{"compound": "Y2OsC2(0 1 1)", "space_group": "Pnma, orthorhombic", "method": "r2SCAN+rVV10", "work function [eV]": 2.7}
{"compound": "BaV2N4", "space_group": "P-31m", "method": "DFT (r2SCAN)", "net moment [μB per atom]": 0.0}
{"compound": "dinickel boride(3 1 2)", "space_group": "I4/mcm, tetragonal", "system": "ISPIN = 1", "method": "DFT-PBEsol", "work function [eV]": 5.2}
{"compound": "Ni5ZrO4(BO3)2", "space_group": "Pmc2_1, orthorhombic", "method": "DFT (r2SCAN)", "volume [Å³ per atom]": 10}
{"compound": "ScNi27Si26(1 1 0)", "space_group": "Pm-3m, cubic", "system": "ISPIN = 1", "method": "DFT (r2SCAN)", "surface energy [J/m²]": 0.6}
{"compound": "Ba2ZnO3", "space_group": "C2/c", "system": "(100) surface", "method": "r2SCAN+rVV10", "surface energy [J/m²]": 0.9}
{"compound": "Na3GdI2Br4", "space_group": "P2_1/c, monoclinic", "method": "r2SCAN+U, at the ground state's structure", "estimated depth of Ce³⁺'s 5d level below the conduction band [eV]": 0.72}
{"compound": "Ca6TiO8", "space_group": "Fm-3m", "method": "r2SCAN+U, scaled to measurement", "energy of Mn²⁺'s emission from r2SCAN+U [eV]": 1.92}
{"compound": "HfTa2B4", "space_group": "Immm, orthorhombic", "method": "DFT (r2SCAN)", "shear modulus [GPa]": 237, "Young's modulus [GPa]": 556}
{"compound": "Sr2ZnTeO6", "space_group": "C2/m", "observed": "band gap = 4.14 eV (powder, 298 K, diffuse reflectance)", "method": "r2SCAN+rVV10", "calculated band gap [eV]": 2.5}
{"compound": "BiRhSe(1 1 0)", "space_group": "P2_13, cubic", "method": "DFT (r2SCAN)", "surface energy [J/m²]": 1.1}
{"compound": "W2Al", "space_group": "P-3m1", "method": "DFT (r2SCAN)", "volume [Å³ per atom]": 15}
{"compound": "Sc3CoRu2", "space_group": "Cmmm", "method": "DFT (r2SCAN)", "shear modulus [GPa]": 60, "Young's modulus [GPa]": 157}
{"compound": "CaNi4O8", "space_group": "R-3m, rhombohedral", "method": "DFT (r2SCAN)", "bulk modulus [GPa]": 108}
{"compound": "Ac4Ir2Cl", "space_group": "R-3m, rhombohedral", "method": "r2SCAN+D4", "energy of formation [eV per atom]": -1.1}
{"compound": "Ta2V3Mn(20-25)", "space_group": "R-3m, rhombohedral", "system": "ISPIN = 1", "method": "DFT-PBEsol", "surface energy [J/m²]": 3.5}
{"compound": "Y6UO12", "space_group": "R-3, rhombohedral", "method": "DFT (r2SCAN)", "energy of a vacancy of O in a face [eV]": 3.59}
{"compound": "B1 titanium monocarbide", "observed": "shear modulus = 186 GPa (single crystal, 298 K, carbon-deficient, C/Ti 0.91), Young's modulus = 430 GPa (298 K)", "method": "DFT (LDA)", "shear modulus [GPa]": 198, "Young's modulus [GPa]": 482}
{"compound": "SrMg7Cd24Te32", "space_group": "Fmm2, orthorhombic", "method": "HSEsol", "density [g/cm³]": 5.34, "energy above competing phases [meV/atom]": 19}
{"compound": "chalcopyrite copper indium ditelluride", "observed": "density = 6.1 g/cm³ (chalcopyrite), cohesive energy = 2.78 eV per atom (heat of atomization)", "method": "DFT (r2SCAN)", "density [g/cm³]": 5.94, "energy above competing phases [meV/atom]": -31, "cohesive energy [eV/atom]": 3.07}
{"compound": "In2SiTe", "space_group": "I-42d, tetragonal", "method": "hybrid DFT (HSE06)", "calculated least direct gap [eV]": 1.10, "calculated band gap with spin-orbit coupling [eV]": 0.94}
{"compound": "Mn3Al2Ge", "space_group": "Cmmm, orthorhombic", "method": "DFT (r2SCAN)", "shear modulus [GPa]": 78, "Young's modulus [GPa]": 188}
{"compound": "Sr16Y8Ta7VO48", "space_group": "I4/m, tetragonal", "method": "DFT (r2SCAN)", "energy of formation [eV per atom]": -3.4}
{"compound": "hafnium tritelluride", "space_group": "P2_1/m, monoclinic", "method": "DFT (LDA)", "energy of formation [eV per atom]": -0.6}
{"compound": "CH2", "space_group": "Pnma", "method": "r2SCAN+rVV10", "shear modulus [GPa]": 18, "Young's modulus [GPa]": 44}
{"compound": "CuPtS2", "space_group": "Pmna, orthorhombic", "method": "DFT (r2SCAN)", "density [g/cm³]": 7.33, "energy above competing phases [meV/atom]": 34, "cohesive energy [eV/atom]": 4.26, "states at Fermi level [per eV per atom]": 0.30}
{"compound": "NbIn15As16", "space_group": "I-43m, cubic", "method": "r2SCAN+rVV10", "remark": "the magnetic order is undecided", "largest atomic moment [μB]": 1.11, "magnetisation [T]": 0.03, "lead of parallel spins over the best other order [meV per magnetic atom]": 0.0}
{"compound": "WFe2(10-11)", "space_group": "P6_3/mmc, hexagonal", "method": "DFT (r2SCAN)", "surface energy [J/m²]": 2.9}
{"compound": "barium monoaluminate", "space_group": "P2_1/c, monoclinic", "observed": "BaAl2O4 (P63): optical gap = 6.5 eV (roughly, at 10 K, by ultraviolet excitation spectroscopy, on a powder)", "method": "hybrid DFT (HSE06)", "calculated least direct gap [eV]": 6.03}
{"compound": "Ti2SnO6", "space_group": "P-31m, trigonal", "method": "hybrid DFT (HSE06)", "calculated band gap [eV]": 3.5}
{"compound": "Bi5Ir2O12", "space_group": "C2/m, monoclinic", "system": "neutral O vacancy (VO)", "method": "DFT (r2SCAN)", "change of the net moment by a vacancy [μB]": 0.53}
{"compound": "UCoAl4", "space_group": "P-62m, hexagonal", "method": "DFT (r2SCAN)", "mean energy of a set of vacancies [eV]": 1.33}